Computed values

1. BaSrZr2O6 (P4/mmm): rigid-ion Morse (force field) elastic constant C44 75.59 GPa, Poisson's ratio (Hill average) 0.263, longitudinal speed of sound in a polycrystal 7.429 km/s, transverse speed of sound in a polycrystal 4.212 km/s, elastic Debye temperature 570.8 K
2. GaInN2 (R-3m): GW (G0W0 from PBE) computed band gap 1.14 eV [observed: In0.5Ga0.5N (alloy, wurtzite, P63mc): band gap = 1.75 eV (film, 295 K, optical absorption)]
3. RhPtCu3Al10 (Pm): GGA-PBEsol volume 16.4 Å³ per atom
4. CdCuO2 (P4/mmm): GGA-PBEsol lowest optical phonon at the zone centre (negative if imaginary) 96.87 cm⁻¹
5. defect pyrochlore CsW2O6, (001) biaxial strain, ε = -1%: GGA-PBE volume 15.6 Å³ per atom
6. MgCd2SSe2 (Imm2), (001) biaxial strain, ε = -3.6%: DFT-LDA volume 25.2 Å³ per atom
7. Al4Se3S (P3m1): HSE06@PBE computed band gap 1.94 eV
8. TiWO5 (Amm2), (001) biaxial strain, ε = -2.4%: r²SCAN lattice constant a 3.672 Å, lattice constant b 3.712 Å, lattice constant c 12.99 Å, density 5.849 g/cm³, mean distance to the nearest neighbour 1.850 Å, shortest distance from O to its first shell of neighbours 1.785 Å
9. Zr4MgAlC2 (P-6m2): GGA-PBE volume 18.3 Å³ per atom
10. Ni4GeSi (P-6m2), P = 12 GPa: GGA-PBE lattice constant a 3.906 Å, lattice constant c 4.932 Å, density 8.549 g/cm³, mean distance to the nearest neighbour 2.312 Å, shortest distance from Ge to its first shell of neighbours 2.255 Å, longest distance from Ge to its first shell of neighbours 2.580 Å
11. AuSbS2 (C2/m), P = 4 GPa: SCAN density of states at the Fermi level 0.223 states/eV per atom
12. Ta2Te3Se, sheet: HSEsol (remark: doubtful: this k-mesh is coarse for a metal) work function 4.64 eV
13. PtNi7Si8 (Cm): MACE-MPA-0 (machine-learned potential) (remark: without LO-TO splitting) highest zone-center phonon frequency 383 cm⁻¹
14. Sr2ZrTiO6 (I4/m), uniaxial strain ∥ [110]: -2.25%: r²SCAN energy relative to the unstrained cell 5.963 meV/atom, uniaxial stress, positive in tension -6.428 GPa
15. Bi4SSeTe4 (C2/m): PBE+D3(BJ) (remark: doubtful: the gap is so narrow that the bands may be crossed or inverted) computed band gap 0.08 eV
16. Mg3Co3B4O12 (R3): PBE+U formation energy -2.50 eV per atom